| Formula | Symmetry | Case | Theory | Result | observed |
|---|---|---|---|---|---|
| Cs₃LuBr₆ | R3̄ | - | r²SCAN0 | cell volume per atom 44 Å^3/atom | - |
| Cu₁₀Te₄S₁₃ | Cm | - | r²SCAN | theoretical band gap 0.6 eV | - |
| NaInTe2 | I4/mcm | element: Na | PBEsol, harmonic | Na RMS thermal displacement per Cartesian direction at 298 K from PBEsol 0.243 Å | - |
| CsKV2Cl6 | Pmmn | - | r²SCAN+rVV10 | cell volume per atom 25 Å^3/atom | - |
| Li₅Lu₅Mg₂O₁₂ | F222 | - | r²SCANh | E_f -3.1 eV per atom | - |
| Sr2MnO3F | P4/nmm | - | r²SCAN+U+rVV10 | total magnetic moment per atom 0.0 μB/atom | - |
| CaCu(CO₃)₂ | P2₁/c | - | r²SCAN | mass density 3.45 g/cm³; energy relative to competing phases 11 meV atom⁻¹; cohesive energy (E_coh) 5.61 eV per atom | - |
| Nd₃Mg | Pm3̄m | - | GGA-PBE | shear modulus μ 21 GPa; elastic modulus 52 GPa | - |
| Li₃TaS₄ | P2₁/m | nonmagnetic calculation | r²SCAN | cell volume per atom 19 Å^3/atom | - |
| RbAuBr₃ | C2/m | - | r²SCAN+rVV10 | mass density 5.32 g/cm³; energy relative to competing phases -8 meV atom⁻¹; cohesive energy (E_coh) 2.76 eV per atom | - |
| Mn₄Co₄NiSn | R3m | - | GGA-PBE | E_f 0.0 eV per atom | - |
| Mn₃Si₂F₆ | R3̄m | - | r²SCAN+U | site magnetic moment (max.) 4.29 Bohr magnetons; μ_0M 0.00 T; lowest energy among non-FM spin configurations, referenced to FM -7 meV per magnetic atom | - |
| InSbSe3 | Pnma | - | r²SCAN+rVV10 | total magnetic moment per atom 0.0 μB/atom | - |
| LiVTe2 | P-3m1 | - | GGA-PBE | cell volume per atom 23 Å^3/atom | - |
| Ca₂NiN₂ | I4/mmm | - | GGA-PBE | cell volume per atom 16 Å^3/atom | volume 15.56 Å³/atom (297 K, diffraction) |
| K₃Mo₄O₁₃ | I4/mmm | - | r²SCAN | total magnetic moment per atom 0.0 μB/atom | - |